Calculated properties

## ordered Hf0.75Zr0.25Fe (space group P4/mmm)
r2SCAN meta-GGA results
mean atomic volume: 15.3 Å3/atom

## Al3BAs3Sb (space group Amm2), under uniaxial strain of -3% in the [001] direction
r2SCAN meta-GGA results
mean atomic volume: 21.6 Å3/atom

## HfZrSnO6 (space group P3m1)
MACE-MPA-0 (machine-learned potential) results
mean atomic volume: 11.2 Å3/atom

## Mg5Cd (space group Amm2)
PET-OMAD-S (machine-learned potential) results
mean atomic volume: 21.7 Å3/atom

## C13H10N4O5 (space group C2), (010) plane strained biaxially by -1.5%
r2SCAN+D3(BJ)-ATM results
mean atomic volume: 9.5 Å3/atom
lab value: unstrained C13H10N4O5 (C2): volume 9.89 Å³/atom (120 K, diffraction)

## C16H22Br6F2N2Pb (space group P-1)
rVV10 results
mean atomic volume: 12.3 Å3/atom

## ZnCdTeSe (space group P4/mmm)
DFT (PBEsol) results
mean atomic volume: 22.6 Å3/atom

## GePtS2Te2 (space group P-3m1)
vdW-DF-C09 results
mean atomic volume: 21.7 Å3/atom

## La4Ti3O12 (space group R-3), (0001) plane strained biaxially by -0.8%
PET-OMat-S (machine-learned potential) results
mean atomic volume: 12.5 Å3/atom
lab value: unstrained La4Ti3O12 (R-3): volume 12.33 Å³/atom (diffraction)

## Zr6CSb (space group R-3)
r2SCAN meta-GGA results
mean atomic volume: 21.0 Å3/atom

## Y5P (space group R-3m)
optPBE-vdW results
mean atomic volume: 30.5 Å3/atom

## C2Cl6Zn (space group P2_1/c), at 2 GPa
DFT-LDA results
mean atomic volume: 19.8 Å3/atom

## AlGa2N2P (space group Imm2)
MS-PBEl results
mean atomic volume: 13.9 Å3/atom

## strontium copper oxychloride (Sr2CuO2Cl2) (space group I4/mmm), under uniaxial strain of +2% in the [110] direction
DFT-LDA results
mean atomic volume: 16.5 Å3/atom
lab value: unstrained Sr2CuO2Cl2 (I4/mmm): volume 17.63 Å³/atom (diffraction)

## C14H10Cl4FeO2S7 (space group P-1), at 4 GPa
r2SCAN+rVV10 results
remark: doubtful: the cell isn't fully relaxed
mean atomic volume: 11.8 Å3/atom
lab value: C14H10Cl4FeO2S7 (P-1) at ambient pressure: volume 14.71 Å³/atom (296 K, diffraction)

## Tl2FeSe2 (space group Ibam)
PET-OMat-S (machine-learned potential) results
remark: not the ground state
mean atomic volume: 29.4 Å3/atom

## ZnSe (space group P63/mmc)
r2SCAN meta-GGA results
mean atomic volume: 23.1 Å3/atom
lab value: ZnSe (F-43m): volume 22.76 Å³/atom (diffraction)

## stumpflite (PtSb)
DFT (PBEsol) results
mean atomic volume: 20.6 Å3/atom
lab value: volume 20.20 Å³/atom (diffraction)

## AlBN2 (space group P3m1), (0001) plane strained biaxially by -0.75%
DFT (PBEsol) results
mean atomic volume: 8.1 Å3/atom

## ordered Si0.5Sn0.5 (space group P3m1)
DFT (PBEsol) results
mean atomic volume: 26.9 Å3/atom

## Ca6W2N6O (space group R-3), at 9 GPa
DFT (PBEsol) results
mean atomic volume: 14.5 Å3/atom

## LaAlGeN2O2 (space group P3m1)
r2SCAN meta-GGA results
mean atomic volume: 14.6 Å3/atom

## Pd3Se2 (space group R32)
SevenNet-l3i5 (machine-learned potential) results
mean atomic volume: 19.7 Å3/atom

## SrCuMnGe2 (space group I-4m2), under uniaxial strain of +2% in the [001] direction
HSEsol results
remark: doubtful
mean atomic volume: 19.4 Å3/atom

## LaAlTiO5 (space group C2/c)
r2SCAN meta-GGA results
mean atomic volume: 12.5 Å3/atom

## δ-vanadyl phosphate
PET-MAD-S 1.6 (machine-learned potential) results
mean atomic volume: 13.0 Å3/atom
lab value: VPO5 (Pnma): volume 11.87 Å³/atom (diffraction)

## Ta2W4Mo (space group R-3m), under uniaxial strain of -2.4% in the [0001] direction
r2SCAN meta-GGA results
mean atomic volume: 16.3 Å3/atom

## Zr2RuPt3Si4 (space group P-4m2)
PET-OMAD-S (machine-learned potential) results
mean atomic volume: 15.7 Å3/atom

## Ta5Ga3 (space group I4/mcm)
DFT (PBEsol) results
mean atomic volume: 16.3 Å3/atom

## Sc4HfNi5 (space group P4/mmm)
r2SCAN meta-GGA results
mean atomic volume: 15.7 Å3/atom

## CMn2 (space group P-3m1)
MS0 results
mean atomic volume: 10.2 Å3/atom

## BaAu5 (space group P6/mmm)
DFT (PBEsol) results
mean atomic volume: 22.4 Å3/atom
lab value: volume 21.23 Å³/atom (diffraction)